Ti2Sn (P63/mmc) (+3% uniaxial strain along [11-20]) was studied in r2SCAN meta-GGA, where its volume equals 18.4 Å^3/atom. In the lab, unstrained Ti2Sn (P63/mmc) shows a volume of 17.81 Å³/atom (diffraction).
Within CHGNet 0.3.0 (machine-learned potential), In4GaAlN6 (P3, #143) (+3% shear strain between [11-20] and [1-100]) is found to have a strain energy E_s of 1.458 meV/atom and a shear stress τ of 1.098 GPa.
Within HSE06 hybrid DFT, Ba2Pt2Pd2Sb3 (I-4m2, #119) is found to have a calculated E_g of 0.00 eV.
Hf4Pt4TlInSb2 (I-4, #82) was studied in HSE06 hybrid DFT, where its volume equals 21.2 Å^3/atom.